Simulation summary

HSE run on FrRb4H5 [Immm], Cl substituting for H (site 1 of 3), 1 in 15 finished: unit-cell parameter a = 4.344 angstrom, b-axis lattice constant = 6.278 angstrom, unit-cell edge length c = 21.90 angstrom, average distance from the impurity site to the 6 nearest atoms = 3.291 angstrom, volumetric strain based on volume per atom = 3.319 %
rVV10 run on PbO [P4/nmm] finished: unit-cell parameter a = 4.081 angstrom, unit-cell edge length c = 4.992 angstrom [experiment: a = 3.947 Å (litharge (red, α, B10 type))]
r²SCAN run on TaVMn2Ir2Al2 [P-4m2] finished: unit-cell parameter a = 4.228 angstrom, unit-cell edge length c = 5.990 angstrom
r²SCAN run on In8PAs3Sb4 [Pmm2], Cd substituting for In (site 5 of 8), 12.5% Cd finished: unit-cell parameter a = 4.457 angstrom, b-axis lattice constant = 4.461 angstrom, volumetric strain based on volume per atom = -0.429 %
r2SCAN+D3(BJ) run on In5Ga3Se5S3 [P3m1] finished: unit-cell parameter a = 3.855 angstrom, unit-cell edge length c = 32.92 angstrom
r²SCAN run on double perovskite Cs2NaLaCl6, Te at the Cl position (TeCl), site fraction 1/18 finished: unit-cell parameter a = 11.09 angstrom, average distance from the impurity site to the 2 nearest atoms = 3.107 angstrom, volumetric strain based on volume per atom = 2.921 %
r²SCAN run on Rb2TlAs [Amm2] finished: unit-cell parameter a = 4.415 angstrom, b-axis lattice constant = 5.451 angstrom, unit-cell edge length c = 13.31 angstrom, ρ = 4.668 g/cc, mean NN distance = 3.223 angstrom, mean interatomic distance between arsenic and its 2 nearest neighbouring atoms = 2.793 angstrom
r²SCAN run on TiNbSb [P4/nmm] finished: unit-cell parameter a = 3.559 angstrom, unit-cell edge length c = 8.835 angstrom, ρ = 7.791 g/cc, mean NN distance = 2.871 angstrom, min. internuclear distance = 2.864 angstrom
r²SCAN run on Pb2CdSeTe2 [C2/m] finished: unit-cell parameter a = 14.74 angstrom, b-axis lattice constant = 4.430 angstrom, unit-cell edge length c = 12.64 angstrom
GGA-PBEsol run on Ruddlesden-Popper Ba2ZrO4 [I4/mmm], Gd substituting for Ba, 1 in 10 finished: unit-cell parameter a = 4.178 angstrom, unit-cell edge length c = 13.11 angstrom, average distance from the impurity site to the 9 nearest atoms = 2.707 angstrom, volumetric strain based on volume per atom = -1.362 %
r²SCAN run on FePt3 [P4/mmm], Co at the Pt position (CoPt) (site 2 of 2), site fraction 1/24 finished: unit-cell parameter a = 3.895 angstrom, unit-cell edge length c = 3.835 angstrom, average distance from the impurity site to the 12 nearest atoms = 2.701 angstrom, volumetric strain based on volume per atom = -0.730 %
GGA-PBEsol run on LaPtSb [P63mc] finished: unit-cell parameter a = 4.557 angstrom, unit-cell edge length c = 8.167 angstrom [experiment: LaPtSb (P63mc): a = 4.56, c = 8.287 Å (film, 40 nm, X-ray diffraction)]
r²SCAN run on ferroelectric LiTaO3, Pb at the Ta position (PbTa), site fraction 1/8 finished: unit-cell parameter a = 5.156 angstrom, unit-cell edge length c = 13.93 angstrom, average distance from the impurity site to the 6 nearest atoms = 2.135 angstrom, volumetric strain based on volume per atom = 1.695 %
GGA-PBEsol run on phi-Mn3Al10, Co at the Al position (CoAl) (12-fold site), site fraction 1/20 finished: unit-cell parameter a = 7.390 angstrom, unit-cell edge length c = 7.771 angstrom, average distance from the impurity site to the 12 nearest atoms = 2.489 angstrom, volumetric strain based on volume per atom = -1.021 %
r²SCAN run on Y2NO [R-3m], Cl at the N position (ClN), site fraction 1/7 finished: unit-cell parameter a = 3.456 angstrom, unit-cell edge length c = 16.93 angstrom, average distance from the impurity site to the 6 nearest atoms = 2.586 angstrom, volumetric strain based on volume per atom = 2.707 %
r²SCAN run on FeRh4Si2 [R-3m], Ni at the Fe position (NiFe), site fraction 1/4 finished: unit-cell parameter a = 4.059 angstrom, unit-cell edge length c = 19.95 angstrom, average distance from the impurity site to the 8 nearest atoms = 2.487 angstrom, volumetric strain based on volume per atom = -0.534 %